First-principles data

Compound  Space group  System  Method  Remark  Result  expt.
Al₂Cu  I4/mmm, No. 139  -  PBEsol+D3(BJ)  -  density of states within about 0.2 eV of the Fermi level 0.344 states/eV per atom; mean Fermi velocity 11.34 10⁵ m/s  -
BCo₃Sn  Pm3̄m, No. 221  [001], [110] shear strain component = +0.75%  v2-sregTM  -  density of states within about 0.2 eV of the Fermi level 0.702 states/eV per atom  -
Au₄Mg₃Nb  P4/mmm, No. 123  biaxial ε∥ = +1%, (001) plane  revTPSS  doubtful: the k-mesh, or the interpolation on it, may be too coarse  density of states within about 0.2 eV of the Fermi level 0.418 states/eV per atom  -
Pd4Ag  R-3m  -  LDA  -  density of states within about 0.2 eV of the Fermi level 1.699 states/eV per atom  -
AlV₃  Cmcm, No. 63  -  r2SCAN+rVV10  -  density of states within about 0.2 eV of the Fermi level 0.646 states/eV per atom; energy relative to the P63/mmc structure -101.9 meV/atom  -
Ca3Cd2As4  C2/m  -  SOGGA  -  density of states within about 0.2 eV of the Fermi level 0.152 states/eV per atom  -
S₂Se₄VZr₂  P3m1, No. 156  -  rVV10  -  density of states within about 0.2 eV of the Fermi level 0.327 states/eV per atom; spin polarisation near the Fermi level 65.22 %; shear modulus (Hill average) 21.46 GPa; Young's modulus (Hill average) 54.05 GPa; elastic constant C11 102.9 GPa; elastic constant C12 30.63 GPa  -
Pt₂SnU₂  P4/mbm, No. 127  -  PBEsol  -  density of states within about 0.2 eV of the Fermi level 2.704 states/eV per atom; spin polarisation near the Fermi level 74.90 %; largest spin moment on one atom 1.625 μB  -
Pd2Ge  I4/mmm  -  MS2  -  density of states within about 0.2 eV of the Fermi level 0.292 states/eV per atom; mean Fermi velocity 9.168 10⁵ m/s; energy relative to the P-62m structure 132.9 meV/atom  -
Fe₄NiPd₃  I4/mmm, No. 139  biaxial ε∥ = +1.6%, (001) plane  MGGAC  -  density of states within about 0.2 eV of the Fermi level 0.621 states/eV per atom; spin polarisation near the Fermi level -58.74 %; largest spin moment on one atom 3.175 μB  -
CoO₂Pd delafossite  -  -  OFR2  -  density of states within about 0.2 eV of the Fermi level 0.146 states/eV per atom  -
ordered WSe₀.₅Te₁.₅  Pm, No. 6  biaxial ε∥ = +2.25%, (001) plane  mBEEF  -  density of states within about 0.2 eV of the Fermi level 0.197 states/eV per atom  -
Ta2Se3  P21/m  +1.5% biaxial strain in the (100) plane, other dimensions held  MS-PBEl  -  density of states within about 0.2 eV of the Fermi level 0.448 states/eV per atom  -
BIn₃N₂P₂  P3m1, No. 156  -  PBEsol  -  density of states within about 0.2 eV of the Fermi level 0.103 states/eV per atom  -
PtIn2SnO6  R3  -  r2SCAN+rVV10  -  density of states within about 0.2 eV of the Fermi level 0.404 states/eV per atom  -
B₂Cr  R3̄m, No. 166  biaxial ε∥ = +1.2%, (101̄0) plane  LAK  -  density of states within about 0.2 eV of the Fermi level 0.357 states/eV per atom  -
Cr3Si-type Nb₃Si  -  biaxial ε∥ = +2.4%, (111) plane  PBEsol  -  density of states within about 0.2 eV of the Fermi level 1.291 states/eV per atom; energy relative to the unstrained cell 15.26 meV/atom; mean in-plane stress, positive in tension 6.118 GPa  -
Se₄SnTa₂  Imm2, No. 44  biaxial ε∥ = +3.6%, (100) plane  r2SCAN  -  density of states within about 0.2 eV of the Fermi level 0.365 states/eV per atom; energy relative to the unstrained cell 18.22 meV/atom; mean in-plane stress, positive in tension 3.307 GPa  -
Mn₃Pd₅Pt₂  P4/mmm, No. 123  -  PBEsol  -  density of states within about 0.2 eV of the Fermi level 0.824 states/eV per atom; spin polarisation near the Fermi level 3.85 %; largest spin moment on one atom 3.784 μB  -
ReFe2Al  F-43m  on the lattice of MnFe2Al  LDA  doubtful: the run may have ended in a false, metastable or unconverged electronic or spin state  density of states within about 0.2 eV of the Fermi level 0.785 states/eV per atom; largest spin moment on one atom 1.490 μB  -
Ir₇Zr  Fm3̄m, No. 225  -  PBEsol  -  density of states within about 0.2 eV of the Fermi level 0.732 states/eV per atom; shear modulus (Hill average) 199.8 GPa; Young's modulus (Hill average) 501.2 GPa; elastic constant C11 541.6 GPa; elastic constant C12 238.5 GPa; elastic constant C44 240.5 GPa  -
Ni₇Pt  P6̄m2, No. 187  lattice fixed to that of CoNi₇  r2SCAN  -  density of states within about 0.2 eV of the Fermi level 1.476 states/eV per atom; spin polarisation near the Fermi level -80.01 %; largest spin moment on one atom 0.775 μB; orbital moment of the most magnetic element 0.043 μB  -
tetragonal Mo₂N  -  [110], [001] shear strain component = +2.4%  r2SCAN  -  density of states within about 0.2 eV of the Fermi level 0.664 states/eV per atom; energy relative to the unstrained cell 1.145 meV/atom; shear stress 1.362 GPa  -
Al₆Zr  C2/m, No. 12  lattice fixed to that of TiAl₆  PBEsol  -  density of states within about 0.2 eV of the Fermi level 0.591 states/eV per atom  -
Co  Fm3̄m, No. 225  -  r2SCAN+SOC  -  density of states within about 0.2 eV of the Fermi level 0.656 states/eV per atom; largest spin moment on one atom 1.878 μB; largest orbital moment on one atom, in size 0.070 μB; energy relative to the Pm-3n structure -88.20 meV/atom  Co (cubic close-packed (fcc), nanocrystalline, Fm-3m): ordered moment = 1.8 μB (film, 21.6 nm, for Co, 300 K, SQUID magnetometry)
ordered AlAs₀.₄Sb₀.₆  R3̄m, No. 166  +1% [0001] uniaxial strain  r2SCAN  -  density of states within about 0.2 eV of the Fermi level 0.354 states/eV per atom; energy relative to the unstrained cell 0.712 meV/atom; uniaxial stress, positive in tension 0.955 GPa  -
AlMo₄Ru₅  P4/mmm, No. 123  -  vdW-DF-cx  -  density of states within about 0.2 eV of the Fermi level 0.975 states/eV per atom  -
Al₃Au₂Hf₃Ir  P6̄2m, No. 189  under an applied pressure of 12 GPa  SCAN+rVV10  -  density of states within about 0.2 eV of the Fermi level 0.385 states/eV per atom  -
GaRhZr  P6₃/mmc, No. 194  -  r2SCAN  -  density of states within about 0.2 eV of the Fermi level 0.641 states/eV per atom; shear modulus (Hill average) 45.10 GPa; Young's modulus (Hill average) 122.6 GPa; energy relative to the P-62m structure 75.88 meV/atom; Poisson's ratio (Hill average) 0.360; longitudinal speed of sound in a polycrystal 4.818 km/s  -
Bi₂Cd  P3̄m1, No. 164  -  vdW-DF2  -  density of states within about 0.2 eV of the Fermi level 0.335 states/eV per atom; mean Fermi velocity 5.796 10⁵ m/s  -
ordered Sr₀.₅Ca₀.₅N₂  C2, No. 5  under an applied pressure of 2 GPa  HSE06  -  density of states within about 0.2 eV of the Fermi level 0.382 states/eV per atom  -
Sr4Au3Sb  I4/mmm  -  BLYP  -  density of states within about 0.2 eV of the Fermi level 0.587 states/eV per atom  -